First-principles data

PtNi3AuZn3 (P-4m2) by PET-OMat-S (machine-learned potential) → lowest optical phonon at the zone centre (negative if imaginary) 77.94 cm⁻¹
PbHgS2 (P-4m2) by PET-OMat-S (machine-learned potential) → lowest optical phonon at the zone centre (negative if imaginary) 25.54 cm⁻¹
rock-salt LaS (Fm-3m), +2% biaxial strain in the (001) plane by DFT (r2SCAN) → lowest optical phonon at the zone centre (negative if imaginary) 231.5 cm⁻¹
Sc2Se3 (scandium(III) selenide) (R-3m) by PET-OMat-S+D3(BJ) (machine-learned potential) → lowest optical phonon at the zone centre (negative if imaginary) 66.23 cm⁻¹
InBPSb (R3m) by PBE+D3(BJ) → lowest optical phonon at the zone centre (negative if imaginary) 66.13 cm⁻¹
In3AlP3As (P3m1) by DFT (PBEsol) → lowest optical phonon at the zone centre (negative if imaginary) 39.55 cm⁻¹
Ag3CuCo2Sn2 (P-4m2) by PET-OMat-S (machine-learned potential) → lowest optical phonon at the zone centre (negative if imaginary) 31.79 cm⁻¹
CaPbHf2O6 (Amm2) by MACE-MPA-0 (machine-learned potential) → lowest optical phonon at the zone centre (negative if imaginary) -30.48 cm⁻¹
YScAlN3 (P3m1), -2.4% strain applied along the [1-100] axis by PET-OMAD-S (machine-learned potential) → lowest optical phonon at the zone centre (negative if imaginary) 136.2 cm⁻¹
SiSn (Pmma), -0.75% biaxial strain in the (001) plane by PET-MAD-S 1.6 (machine-learned potential) → lowest optical phonon at the zone centre (negative if imaginary) 77.45 cm⁻¹
WO3 (Pm-3m), -2.4% uniaxial strain along [111] by DFT (PBEsol) → lowest optical phonon at the zone centre (negative if imaginary) -263.6 cm⁻¹
rutile (titanium dioxide), -1.2% isotropic strain within the (001) plane by DFT (PBEsol) → lowest optical phonon at the zone centre (negative if imaginary) 86.97 cm⁻¹, mean electronic relative permittivity 8.019, long-wavelength refractive index (mean over directions) 2.832; vs expt.: unstrained TiO2 (P42/mnm): electronic permittivity = 6.34 (average over crystal directions); unstrained TiO2 (rutile, P42/mnm): refractive index = 2.616 (at 589 nm, lower of two principal indices)
MnFeCo3Pt3 (P4mm) by PET-OMat-S (machine-learned potential) → lowest optical phonon at the zone centre (negative if imaginary) 94.95 cm⁻¹
wurtzite gallium arsenide by RPBE → lowest optical phonon at the zone centre (negative if imaginary) 55.26 cm⁻¹
Ca2SbF (P4/mmm) by SevenNet-0 (machine-learned potential) → lowest optical phonon at the zone centre (negative if imaginary) 87.39 cm⁻¹
ordered Ge0.25Si0.75 (P2/m), +0.5% strain applied along the [100] axis by PET-OMAD-S (machine-learned potential) → lowest optical phonon at the zone centre (negative if imaginary) 69.24 cm⁻¹